CsAlH5As3O12 (Cc): theory against experiment

### Volume
| source | value | notes |
|---|---|---|
| lab | 11.69 Å³/atom | 293 K, diffraction |
| DFT (r2SCAN) | 11.76 Å³/atom | calculated |